Mn4InO8 [P63mc]
functional: r2SCAN
largest spin moment on one atom: 4.390 μB

Mn4Te3Se [R-3m], +1.5% uniaxial strain along [0001], other dimensions held
functional: PBEsol
largest spin moment on one atom: 3.958 μB
energy relative to the unstrained cell: 0.993 meV/atom
uniaxial stress, positive in tension: 1.387 GPa

LuNiZn [Pnma]
functional: PBE
largest spin moment on one atom: 0.000 μB

SrInCrO4 [I4mm]
functional: r2SCAN
remark: not the ground state
largest spin moment on one atom: 2.748 μB
density of states within about 0.2 eV of the Fermi level: 0.117 states/eV per atom
spin polarisation near the Fermi level: 99.53 %

Sr3FeO4F [I4/mcm]
functional: r2SCAN
largest spin moment on one atom: 3.920 μB

Cu2FeSnS4 (copper iron tin sulfide) [Fmm2], uniaxially strained by +0.5% along [100]
functional: LDA
largest spin moment on one atom: 3.163 μB

GdPd2Ge [Pnma]
functional: PBE+U
largest spin moment on one atom: 6.910 μB

CsZnCrF6 [Imma]
functional: r2SCAN
largest spin moment on one atom: 2.870 μB

Ba2LaRuO6 [R-3]
functional: PBEsol
largest spin moment on one atom: 1.945 μB
measured: Ba2LaRuO6 (P-1): ordered moment = 1.96 μB (powder, for Ru, neutron diffraction)

MnHgSe2 [Cm], uniaxially strained by +2% along [001]
functional: PBE
largest spin moment on one atom: 4.112 μB
energy relative to the unstrained cell: 1.343 meV/atom
uniaxial stress, positive in tension: 0.801 GPa

FeZnTe2 [P-4m2], under uniaxial strain of +3.6% in the [110] direction, other dimensions fixed
functional: rev-vdW-DF2
largest spin moment on one atom: 2.759 μB
energy relative to the unstrained cell: 3.154 meV/atom
uniaxial stress, positive in tension: 1.130 GPa

WTi3O8 [C2/m], +2% biaxial strain in the (001) plane, other dimensions held
functional: r2SCAN
largest spin moment on one atom: 0.958 μB
energy relative to the unstrained cell: 13.15 meV/atom
mean in-plane stress, positive in tension: 10.00 GPa